Simulation summary

(110) ZrGeTe4 surface (Cmc21), 3.8 Å film; DFT (PBE); calculated band gap: 1.17 eV; vs experiment: ZrGeTe4 (Cmc21): optical gap = 0.5 eV (roughly, an indirect gap, at room temperature, from a Tauc plot, on bulk flakes)